Calculated properties

Crystal	Symmetry	Case	experiment	Functional	Remark	Result
α-cristobalite SiO₂	No. 92	ε_biax = +2% in the (100) plane	-	PBEsol	-	lowest optical phonon at the zone centre (negative if imaginary) 10.83 cm⁻¹
TaNbCr₄	No. 216	-	-	MACE-MPA-0 (machine-learned potential)	-	longitudinal speed of sound in a polycrystal 5.681 km/s; transverse speed of sound in a polycrystal 2.765 km/s; elastic Debye temperature 383.9 K
ScGeSbS₄	No. 160	-	-	HSE06	doubtful	mean electron mass 0.83 m_e
LaIr	R-3m	-	-	HSE06	-	density of states within about 0.2 eV of the Fermi level 0.517 states/eV per atom
Zr₄Ti₃NbGe₄	No. 121	-	-	MACE-MPA-0 (machine-learned potential)	-	bulk modulus 133 GPa
Zr₄Zn₃In	No. 123	cell parameters taken from Zr₄Au₃In	-	BEEF-vdW	-	density of states within about 0.2 eV of the Fermi level 0.925 states/eV per atom
HfSSe	No. 156	under 1 GPa	-	HSE06+D3(BJ)	-	lowest optical phonon at the zone centre (negative if imaginary) 26.90 cm⁻¹
Ta₂NiAl₃	No. 166	-	-	EAM (force field)	doubtful: it relaxed to a cell whose proportions differ from the given one's by over 8%	shear modulus (Hill average) 36.23 GPa; Young's modulus (Hill average) 98.99 GPa; elastic constant C11 168.0 GPa; elastic constant C12 97.12 GPa; elastic constant C13 97.25 GPa; elastic constant C33 194.1 GPa
Cd₃BeS₃Te	No. 156	-	-	r2SCAN	-	energy of formation -0.67 eV/atom
Al₂SiS	No. 122	-	-	r2SCAN	-	computed band gap 1.42 eV
La₃Zn₃SiGe₂	No. 155	-	-	HSE06	-	volume 23.1 Å³/atom
Ba₂Ca₆ZnAg₃	No. 107	-	-	PET-OMAD-S (machine-learned potential)	-	energy of formation -0.15 eV/atom
Pd₃TeS₃Se₂	No. 8	cell parameters taken from Pt₃TeS₃Se₂	-	r²SCAN+D3(BJ)	-	mean distance to the nearest neighbour 2.475 Å; mean distance from the Pd site to its 6 nearest neighbours 2.498 Å
Sr₄S₃Se	No. 221	-	-	r2SCAN	-	lattice constant a 6.104 Å; density 3.838 g/cm³; mean distance to the nearest neighbour 3.052 Å
TaGe₂	No. 140	-	-	PET-OMat-S (machine-learned potential)	-	energy of formation 0.01 eV/atom
Ca₃Hf₂O₇	No. 139	-	-	SevenNet-0 (machine-learned potential)	-	volume 14.2 Å³/atom
RbGeH₂	No. 5	-	-	r2SCAN	-	hole mass (harmonic mean over directions) 1.902 m_e
BVO4	I41/amd	-	-	TASK	-	hole mass (harmonic mean over directions) 1.838 m_e
TiP2O6F2	P-3m1	+1.5% biaxial strain in the (0001) plane, other dimensions held	-	SevenNet-l3i5+D3(BJ) (machine-learned potential)	-	energy relative to the unstrained cell 4.419 meV/atom; mean in-plane stress, positive in tension 3.521 GPa
CuNbVO₆	No. 1	-	-	DD-RSH-CAM	-	computed band gap 4.77 eV
Pb₂ZnO₂Br₂	No. 12	-	-	rVV10	-	computed smallest direct gap 2.374 eV
HfPdNi	No. 107	-	-	PET-OMat-S (machine-learned potential)	-	volume 15.7 Å³/atom
NaSrAs	No. 216	-	NaSrAs (P-62m): volume 27.04 Å³/atom (diffraction)	MS2	-	volume 30.9 Å³/atom
Ir₄Bi₄Se₃S	No. 146	-	-	PET-MAD-S 1.6 (machine-learned potential)	-	shear modulus (Hill average) 74.70 GPa; Young's modulus (Hill average) 187.0 GPa; highest zone-centre vibration of the computed cell 283.3 cm⁻¹; energy of mixing from IrBiSe and IrBiS in the P213 structure 7.404 meV/atom; Poisson's ratio (Hill average) 0.252; longitudinal speed of sound in a polycrystal 4.266 km/s
Ca₂CdAl₇	No. 99	-	-	HSE06	-	volume 21.5 Å³/atom
GaAl₂Sb₃	No. 21	-	-	HSE06	-	computed band gap 1.29 eV
NbAs	No. 109	-	Debye temperature 450 K (Weyl semimetal phase, single crystal, calorimetric, thermal relaxation calorimetry)	PET-OMAD-S (machine-learned potential)	-	elastic constant C44 76.58 GPa; Poisson's ratio (Hill average) 0.291; longitudinal speed of sound in a polycrystal 5.617 km/s; transverse speed of sound in a polycrystal 3.052 km/s; elastic Debye temperature 392.7 K
RbCl₂	No. 12	-	-	BEEF-vdW	-	lowest optical phonon at the zone centre (negative if imaginary) 27.91 cm⁻¹
Cu₃MoN₄	No. 31	-	-	PET-OMat-S (machine-learned potential)	without LO-TO splitting	top optical phonon 729 cm-1
TiNbRu₃Ga	No. 38	+3% [001] uniaxial strain	-	HSE06	-	computed band gap 0.00 eV
Ca2MoO5	C2	at 6 GPa	-	r2SCAN	without LO-TO splitting	top optical phonon 830 cm-1
Ba₂CdSeO₆	No. 225	-	-	GW (G0W0@r²SCAN)	-	computed band gap 1.60 eV